Computed values

According to MACE-MPA-0 (machine-learned potential), HfZrO₄ [R3̄m, rhombohedral] (at 3 GPa) has a frequency of the lowest Γ-point optical mode (negative values denote imaginary frequencies) of 96.44 cm-1.

According to DFT (LDA), anti-La2O3-type Mg₃Sb₂ has a calculated Eg^dir of 1.184 eV.

According to PET-OMat-S (machine-learned potential), YGe2SbTe5 [P3m1] (remark: doubtful: it includes the strain energy of another functional's geometry) has a formation enthalpy of -0.5 eV atom⁻¹.

According to SevenNet-l3i5+D3(BJ) (machine-learned potential), Na2H2OS [Pm] (remark: doubtful: it relaxed to a cell whose proportions differ from the given one's by over 8%) has a V/N of 13 A^3/atom.

At the DFT-r2SCAN level, alpha-Sn [Fd-3m] shows a DOS near EF (about ±0.2 eV) of 0.026 states/eV per atom.

At the PBE0@PBE level, HfGeO₄ [I4₁/a, tetragonal] (at 20 GPa) shows a calculated Eg^dir of 7.592 eV.

According to SevenNet-0 (machine-learned potential), HfZr3O8 [P-4m2] (+0.8% biaxial strain in the (110) plane) has an E(ε) − E(0) of 1.497 meV per atom and an avg. in-plane stress (+ = tension) of 2.541 GPa.

At the PBE+D3(BJ) level, Mg₃S₂Se [P3̄m1, trigonal] shows a formation enthalpy of -1.5 eV atom⁻¹.

According to DFT-PBEsol, OsPb [P213] (remark: without LO-TO splitting) has a highest Γ-point phonon frequency of 178 cm-1.

According to PET-OMAD-S (machine-learned potential), cubic GaSb (-3% uniaxial strain along [111]) has an E(ε) − E(0) of 6.882 meV per atom and a σ_uniaxial (tensile > 0) of -2.563 GPa.

According to CHGNet 0.3.0 (machine-learned potential), KLaTiO4 [P4/nmm] (-1% biaxial strain in the (001) plane) has an E(ε) − E(0) of 1.419 meV per atom and an avg. in-plane stress (+ = tension) of -1.475 GPa.

At the rigid-ion Morse (force field) level, Nd₂NiO₄ [I4/mmm, tetragonal] (+2% biaxial strain in the (110) plane) shows a V/N of 15 A^3/atom. As measured, unstrained Nd2NiO4 (I4/mmm) has a volume of 12.96 Å³/atom (diffraction).

According to PET-MAD-S 1.6 (machine-learned potential), HfZr [P-6m2] (+3% biaxial strain in the (0001) plane) has an E(ε) − E(0) of 24.97 meV per atom and an avg. in-plane stress (+ = tension) of 5.540 GPa.

At the PBE+D3(BJ) level, demicheleite-(Cl) (BiSCl) [Pnma] (+3% biaxial strain in the (001) plane) shows a longest S–X distance (X = first-shell neighbor) of 2.743 Å and an out-of-plane strain ε⊥ for the (001) orientation of -4.016 %.

According to DFT (LDA), Bi₂InSbTe₆ [R3m, rhombohedral] (remark: doubtful) has a DOS near EF (about ±0.2 eV) of 0.064 states/eV per atom.

According to revPBE, Cr₂HfAlN₄ [P2/m, monoclinic] has a total magnetic moment per atom of 0.6 μB per atom.

According to SevenNet-l3i5 (machine-learned potential), CaCuH₃ [Pm3̄m, cubic] has a frequency of the lowest Γ-point optical mode (negative values denote imaginary frequencies) of -121.5 cm-1.

According to AM05, Zn₂GeHfO₆ [R3, rhombohedral] (+1.6% biaxial strain in the (0001) plane) has a V/N of 11 A^3/atom.

At the DFT-r2SCAN level, ZrRuN₂ [R3̄m, rhombohedral] (+3.6% shear strain between [0001] and [1-100]) shows an E(ε) − E(0) of 9.013 meV per atom and a shearing stress of 7.561 GPa.

According to PET-OMAD-S+D3(BJ) (machine-learned potential), NaLiTa₂S₆ [R32, rhombohedral] has a V/N of 19 A^3/atom.

At the DFT-r2SCAN level, Zr3SiO8 [Pmmm] shows a CBM effective mass of 0.89 m_e.

According to DFT-PBE, Ba₄Ca₃Mg₁₃Ni₄ [P4/m, tetragonal] has a V/N of 28 A^3/atom.

According to DFT-PBE, Fe₆PtNi₅ [P4/mmm, tetragonal] (-0.8% uniaxial strain along [110]) has an average transverse strain of 0.311 %.

At the PET-OMAD-S (machine-learned potential) level, L21 LuCu₂In shows a formation enthalpy of -0.3 eV atom⁻¹.